| formula | symmetry | system | method | remark | result | experiment |
|---|---|---|---|---|---|---|
| monoclinic niobium(IV) selenide | C2/m | - | rev-vdW-DF2 | - | density of states within about 0.4 eV of the Fermi energy 0.545 states/eV per atom | - |
| Nb15In | Pm-3m | - | r²SCAN | - | density of states within about 0.4 eV of the Fermi energy 1.065 states/eV per atom | - |
| orthorhombic RuPbO3 | Pnma | at 4 gigapascals | PBEsol | - | density of states within about 0.4 eV of the Fermi energy 0.685 states/eV per atom | - |
| tetragonal Ir4Mg2SrSi4 | I-42m | - | sX-LDA | - | density of states within about 0.4 eV of the Fermi energy 0.308 states/eV per atom | - |
| trigonal ordered Sn0.5Ge0.5Pb2 | P-3m1 | - | PBEsol | - | density of states within about 0.4 eV of the Fermi energy 0.283 states/eV per atom | - |
| trigonal AuNiBa6 | P-31c | under +0.75% shear between [1-100] and [0001] | PBEsol | - | density of states within about 0.4 eV of the Fermi energy 0.920 states/eV per atom; strain energy per atom 0.067 meV atom⁻¹; tangential stress 0.061 GPa | - |
| monoclinic CuCo3Se4S4 | C2/m | under +1.5% shear between [010] and [100] | PBEsol | - | density of states within about 0.4 eV of the Fermi energy 0.543 states/eV per atom; strain energy per atom 0.308 meV atom⁻¹; tangential stress 0.406 GPa | - |
| rhombohedral Pt2VS6 | R-3 | ferromagnetic | LDA | - | density of states within about 0.4 eV of the Fermi energy 0.473 states/eV per atom; DOS spin polarization near EF 73.47 %; max. atomic spin moment ms 1.119 μ_B | - |
| WSi2 | Pnma | - | HSE06 | - | density of states within about 0.4 eV of the Fermi energy 0.068 states/eV per atom | - |
| rhombohedral BiTl4Cu4Cs4Sb3 | R3m | - | PBEsol | - | density of states within about 0.4 eV of the Fermi energy 0.287 states/eV per atom | - |
| orthorhombic Sn2W | Fddd | - | r²SCAN | doubtful: the average over energy may be far from the value at the Fermi level itself, and can even change the other way | density of states within about 0.4 eV of the Fermi energy 0.405 states/eV per atom | - |
| trigonal Sn3Nb2SSe9 | P3m1 | biaxially strained by +4.5% in the (0001) plane | SG4 | - | density of states within about 0.4 eV of the Fermi energy 0.385 states/eV per atom | - |
| tetragonal Cd6NiMn | I4/mmm | at 12 gigapascals | LDA | - | density of states within about 0.4 eV of the Fermi energy 0.454 states/eV per atom; max. atomic spin moment ms 3.118 μ_B | - |
| hexagonal Bi2TiHf3As2 | P-6m2 | - | vdW-DF3-opt1 | - | density of states within about 0.4 eV of the Fermi energy 0.385 states/eV per atom | - |
| hexagonal ordered TiSe1.5Te0.5 | P-6m2 | - | LDA | - | density of states within about 0.4 eV of the Fermi energy 0.685 states/eV per atom | - |
| tetragonal vanadium(III) oxyfluoride | P4_12_12 | - | PBEsol+SOC | - | density of states within about 0.4 eV of the Fermi energy 0.677 states/eV per atom; max. atomic spin moment ms 1.929 μ_B; maximum absolute site-resolved orbital moment m_orb 0.041 μ_B | - |
| triclinic Au2SnH8 | P-1 | - | r²SCAN+D3(BJ) | doubtful: the average over energy may be far from the value at the Fermi level itself, and can even change the other way | density of states within about 0.4 eV of the Fermi energy 0.035 states/eV per atom | - |
| monoclinic IrTiHf2O8 | C2/m | - | MGGAC | - | density of states within about 0.4 eV of the Fermi energy 0.089 states/eV per atom; DOS spin polarization near EF -71.99 %; max. atomic spin moment ms 0.698 μ_B | - |
| cubic In3ZnAu2 | Pn-3m | keeping the Au2Al3Zn lattice | optPBE-vdW | doubtful | density of states within about 0.4 eV of the Fermi energy 0.320 states/eV per atom | - |
| orthorhombic CrPSiO | Pmc2_1 | parallel magnetic moments | AM05 | - | density of states within about 0.4 eV of the Fermi energy 0.470 states/eV per atom; DOS spin polarization near EF -12.81 %; max. atomic spin moment ms 2.993 μ_B | - |
| trigonal VTiZrN3 | P-3m1 | P-3m1 ordering, 0% unlike pairs | WC | - | density of states within about 0.4 eV of the Fermi energy 0.576 states/eV per atom | - |
| triclinic PdNiCo2Fe | P-1 | P-1 ordering, 80% unlike pairs | r²SCAN | - | density of states within about 0.4 eV of the Fermi energy 0.836 states/eV per atom; DOS spin polarization near EF -70.23 %; max. atomic spin moment ms 2.909 μ_B | - |
| tetragonal Bi2Fe | I4/mcm | ↑↑↓↓ spin order | PBEsol | - | density of states within about 0.4 eV of the Fermi energy 1.056 states/eV per atom; max. atomic spin moment ms 2.332 μ_B | - |
| orthorhombic Al3In3PSb5 | Pmm2 | - | r²SCAN | - | density of states within about 0.4 eV of the Fermi energy 0.379 states/eV per atom | - |
| trigonal NbTiC | P3m1 | P3m1 ordering, 25% unlike pairs | HSE06 | - | density of states within about 0.4 eV of the Fermi energy 0.545 states/eV per atom | - |
| rhombohedral Al4B3N3As4 | R3m | - | r²SCAN | - | density of states within about 0.4 eV of the Fermi energy 0.193 states/eV per atom | - |
| orthorhombic uranium diantimonide | Pnma | - | PBEsol | - | density of states within about 0.4 eV of the Fermi energy 2.267 states/eV per atom; max. atomic spin moment ms 1.954 μ_B | USb2 (P4/nmm): ordered moment 1.88 μB (for U) |
| trigonal Pt2ZrVS8 | P3m1 | at 1 gigapascals | MVS | - | density of states within about 0.4 eV of the Fermi energy 0.258 states/eV per atom; DOS spin polarization near EF 72.79 %; max. atomic spin moment ms 1.292 μ_B | - |
| rhombohedral Pd8PtCa3 | R-3m | - | AM05 | - | density of states within about 0.4 eV of the Fermi energy 0.624 states/eV per atom | - |
| orthorhombic BiIn2IrO8 | Cmmm | biaxially strained by +1.6% in the (001) plane | BEEF-vdW | - | density of states within about 0.4 eV of the Fermi energy 0.208 states/eV per atom; DOS spin polarization near EF 19.90 %; max. atomic spin moment ms 1.003 μ_B | - |
| monoclinic Ag3Au8 | C2/m | - | TM | - | density of states within about 0.4 eV of the Fermi energy 0.273 states/eV per atom | - |
| Pt3PdSe8 | R-3m | +5.4% shear strain between [11-20] and [0001] | rev-vdW-DF2 | - | density of states within about 0.4 eV of the Fermi energy 0.218 states/eV per atom; strain energy per atom 0.968 meV atom⁻¹; tangential stress 0.250 GPa | - |